{"formula": "Sr3Ca3SnS8", "sg": "R-3m", "case": "-1.5% uniaxial strain along [11-20]", "xc": "DFT-PBEsol", "remark": "without LO-TO splitting", "top zone-centre optical mode [1/cm]": 271}
{"formula": "CuIn", "sg": "P63/mmc", "case": "+3% uniaxial strain along [1-100]", "xc": "MACE-MPA-0 (machine-learned potential)", "remark": "without LO-TO splitting", "top zone-centre optical mode [1/cm]": 205}
{"formula": "Sc2WN4", "sg": "Fddd, orthorhombic", "xc": "r²SCAN+D3(BJ)", "remark": "without LO-TO splitting", "top zone-centre optical mode [1/cm]": 960}
{"formula": "GaAl3SbAs3", "sg": "R3m, rhombohedral", "case": "uniaxial strain ∥ [1-100]: -1.2%", "xc": "GFN1-xTB (tight binding)", "remark": "without LO-TO splitting", "top zone-centre optical mode [1/cm]": 355}
{"formula": "Al5InAs6", "sg": "P-31m", "case": "-2% uniaxial strain along [1-100]", "xc": "PET-OMat-S (machine-learned potential)", "remark": "without LO-TO splitting", "top zone-centre optical mode [1/cm]": 281}
{"formula": "γ-TiCu", "case": "sheared by +4.5% between the [100] and [001] axes", "xc": "DFT-r2SCAN", "remark": "without LO-TO splitting", "top zone-centre optical mode [1/cm]": 316}
{"formula": "BaIr3B2", "sg": "P6/mmm, hexagonal", "xc": "DFT-PBEsol", "remark": "without LO-TO splitting", "top zone-centre optical mode [1/cm]": 631}
{"formula": "Ca3Nb2O8", "sg": "R-3m, rhombohedral", "xc": "DFT-PBEsol", "remark": "without LO-TO splitting", "top zone-centre optical mode [1/cm]": 894}
{"formula": "Ge4SSeTe2", "sg": "R-3m", "xc": "DFT-r2SCAN", "remark": "without LO-TO splitting", "top zone-centre optical mode [1/cm]": 208}
{"formula": "LaRhP", "sg": "P-6m2, hexagonal", "xc": "PET-OMAD-S (machine-learned potential)", "remark": "without LO-TO splitting", "top zone-centre optical mode [1/cm]": 294}
{"formula": "ordered InP0.25As0.75", "sg": "Pmm2, orthorhombic", "xc": "DFT-r2SCAN", "remark": "without LO-TO splitting", "top zone-centre optical mode [1/cm]": 308}
{"formula": "MoVSi", "sg": "P4/nmm, tetragonal", "xc": "DFT-PBEsol", "remark": "without LO-TO splitting", "top zone-centre optical mode [1/cm]": 419}
{"formula": "L12 NbRu3", "sg": "Pm-3m, cubic", "case": "uniaxial strain ∥ [001]: +1%", "xc": "DFT-HSE06", "remark": "without LO-TO splitting", "top zone-centre optical mode [1/cm]": 200}
{"formula": "HfSn3O8", "sg": "P-4m2, tetragonal", "case": "uniaxial strain ∥ [001]: -0.5%", "xc": "DFT-PBEsol", "remark": "without LO-TO splitting", "top zone-centre optical mode [1/cm]": 737}
{"formula": "2H-germanium", "case": "uniaxial strain ∥ [1-100]: +1%", "measured": "unstrained Ge (4-layer polytype, P63/mmc): highest zone-centre phonon = 299 cm⁻¹ (powder, Raman)", "xc": "MACE-MPA-0 (machine-learned potential)", "remark": "without LO-TO splitting", "top zone-centre optical mode [1/cm]": 274}
{"formula": "TiGaN2", "sg": "R3m, rhombohedral", "xc": "DFT-r2SCAN", "remark": "without LO-TO splitting", "top zone-centre optical mode [1/cm]": 690}
{"formula": "Zr2SnPtSe8", "sg": "P3m1, trigonal", "case": "(0001) in-plane biaxial strain of +3%, no out-of-plane cell relaxation", "xc": "r²SCAN+D3(BJ)", "remark": "without LO-TO splitting", "top zone-centre optical mode [1/cm]": 249}
{"formula": "RuCuAl2", "sg": "Fm-3m, cubic", "xc": "DFT (LDA)", "remark": "without LO-TO splitting", "top zone-centre optical mode [1/cm]": 331}
{"formula": "AuZrAsO5", "sg": "C2/c, monoclinic", "xc": "DFT-HSE06", "remark": "without LO-TO splitting", "top zone-centre optical mode [1/cm]": 937}
{"formula": "Cs2Cd2SSe2", "sg": "C2/m, monoclinic", "case": "biaxially strained by -2% in the (100) plane", "xc": "DFT-r2SCAN", "remark": "without LO-TO splitting", "top zone-centre optical mode [1/cm]": 336}
{"formula": "Gd2B", "sg": "R-3m", "xc": "DFT-PBEsol", "remark": "without LO-TO splitting", "top zone-centre optical mode [1/cm]": 390}
{"formula": "InHCl", "sg": "I4/mmm", "case": "at 2 GPa", "xc": "HISS", "remark": "without LO-TO splitting", "top zone-centre optical mode [1/cm]": 4415}
{"formula": "Ag4Cl3Br", "sg": "I-42m", "case": "+1.5% uniaxial strain along [001], other dimensions held", "xc": "DFT-r2SCAN", "remark": "without LO-TO splitting", "top zone-centre optical mode [1/cm]": 191}
{"formula": "δ-Pd2Al3", "xc": "DFT-r2SCAN", "remark": "without LO-TO splitting", "top zone-centre optical mode [1/cm]": 338}